Task: estimate the LDA result for fct PtFe.
Answer: density of electronic states g(E) within roughly 0.2 eV on either side of the Fermi level 0.736 states/eV per atom, mean Fermi velocity ⟨v_F⟩ 4.573 10⁵ m/s, degree of spin polarisation around E_F -23.73 % and maximum site-projected spin moment 2.738 Bohr magnetons
In experiments on it, the ordered moment is 2.8 μB (for Fe, by neutron diffraction, on a bulk sample).

Q: What does LDA give for a sheet of NbS2 (P63/mmc) (1 layer)?
A: The density of electronic states g(E) within roughly 0.2 eV on either side of the Fermi level is 0.857 states/eV per atom.

Q: What does PBEsol give for the NaCl-type lutetium monobismuthide (001) surface (9.2 Å thin film)?
A: The density of electronic states g(E) within roughly 0.2 eV on either side of the Fermi level is 0.164 states/eV per atom.

Task: estimate the PBE result for the (111) surface of In (Im-3m) (9.9 Å film) (remark: doubtful).
Answer: density of electronic states g(E) within roughly 0.2 eV on either side of the Fermi level 0.376 states/eV per atom

Task: estimate the r2SCAN result for the face-centered cubic aluminium (110) surface (5.7 Å thin film) (remark: doubtful).
Answer: density of electronic states g(E) within roughly 0.2 eV on either side of the Fermi level 0.263 states/eV per atom

Q: What does PBEsol give for cubic Sc₂ZnAl (Fm3̄m, #225)?
A: The density of electronic states g(E) within roughly 0.2 eV on either side of the Fermi level is 0.613 states/eV per atom and the mean Fermi velocity ⟨v_F⟩ is 3.367 10⁵ m/s.

Q: What does WC give for the (001) surface of HfNbO4 (I41/a) (7.8 Å film)?
A: The density of electronic states g(E) within roughly 0.2 eV on either side of the Fermi level is 0.844 states/eV per atom.

Task: estimate the PW91 result for a (010) film of PdNiSi2 (about 12 Å thick (on the ordered crystal's own axes)).
Answer: density of electronic states g(E) within roughly 0.2 eV on either side of the Fermi level 0.452 states/eV per atom